DFT results

When Sr<sub>7</sub>In<sub>3</sub>O<sub>2</sub> (Cmmm) is calculated with r2SCAN, the maximum first-shell bond length around indium is 3.806 angstrom.

When C12H8AgN5Se3 (C2, #5) is calculated with vdW-DF (remark: doubtful: it includes the strain energy of another functional's geometry), the E<sub>f</sub> is 0.2 eV/atom.

We ran r2SCAN on Zr5Tl (Amm2) and found that its calculated density is 7.875 g/cm^3, its average nearest-neighbour interatomic distance is 3.135 angstrom, its lattice parameter a is 5.242 angstrom, its b lattice parameter is 3.231 angstrom, its c is 16.45 angstrom and its minimum nearest-neighbour distance for Tl is 3.113 angstrom.

When Rb2CsRhF6 (Fm-3m) is calculated with HSE06, the theoretical bandgap is 4.8 eV.

We ran LDA on Ca<sub>3</sub>In<sub>2</sub>O<sub>5</sub>Se (P4/mmm) and found that its theoretical E<sub>g</sub>^dir is 1.084 eV.

We ran HSE06 on V6WSi (Pm-3) and found that its theoretical bandgap is 0.0 eV.

When C<sub>26</sub>H<sub>10</sub>F<sub>4</sub>S<sub>4</sub> (P2<sub>1</sub>/c) (at 0.5 GPa) is calculated with RS-DDH, the theoretical bandgap is 3.3 eV.

When Ru<sub>4</sub>Au<sub>5</sub> (I4/mmm) is calculated with SevenNet-l3i5 (machine-learned potential), the E<sub>f</sub> is 0.2 eV/atom.

When potassium trichloronickelate(II) (Pm-3m) (with the lattice vectors of KHgCl<sub>3</sub>) is calculated with PBEsol+SOC, the mean density of states in a window of roughly ±0.2 eV centred on E<sub>F</sub> is 0.496 states/eV per atom, the largest on-site spin moment is 1.474 Bohr magnetons and the magnitude of the largest atomic orbital magnetic moment is 0.246 Bohr magnetons.

When C<sub>6</sub>H<sub>8</sub>P<sub>2</sub>O<sub>4</sub> (P2<sub>1</sub>/c) is calculated with rVV10, the volume per atom is 12 Å3/atom.

When Sc<sub>4</sub>IrCoNi<sub>2</sub> (R-3m) is calculated with PBEsol+DMFT, the theoretical bandgap is 0.0 eV.

When carbon dioxide (Pnma) is calculated with r2SCAN+D3(BJ), the volume per atom is 14 Å3/atom. In the lab, CO2 (Pa-3) shows a volume of 14.82 Å³/atom (150 K, diffraction).